Computed values

K2 S1 Se3 Ta2 [P3m1] | GGA-PBEsol | bulk modulus: 70 GPa
L12 Ni$_{3}$Fe [Pm-3m], +1.5% isotropic strain within the (111) plane | HSE06 hybrid DFT | volume: 11.5 Å³/atom; vs lab value: unstrained Ni3Fe (Pm-3m): volume = 11.14 Å³/atom (diffraction)
La2 O4 Rb1 Tl1 [P-6m2] | GGA-PBEsol | bulk modulus: 75 GPa
Cd1 Mg4 S6 Zn1 [P2/m], at a pressure of 4 GPa | DD-RSH-CAM | calculated band gap: 3.05 eV
B2 Co3 Sm1 [P6/mmm], -2.4% [0001] uniaxial strain | GGA-PBEsol | lattice constant a: 5.102 Å | lattice constant c: 2.822 Å | density: 9.104 g/cm³ | mean distance to the nearest neighbour: 2.170 Å | shortest distance from Sm to its first shell of neighbours: 2.822 Å | longest distance from Sm to its first shell of neighbours: 2.946 Å; vs lab value: unstrained B2 Co3 Sm1 (P6/mmm): a = 5.101 Å (298 K)
Pt1 Se2 Te2 W1 [P-3m1] | rVV10 (remark: doubtful: differences from other cells or methods may come from unequal k-meshes, smearings or other settings) | bulk modulus: 43 GPa
Ba1 O6 Os1 Pt1 [P-31c] | r2SCAN meta-GGA | spin polarisation near the Fermi level: 97.51 % | largest spin moment on one atom: 1.463 μB
Cr2Rh2CoNi [Pm] | PET-OMat-S (machine-learned potential) | energy of formation: -0.04 eV/atom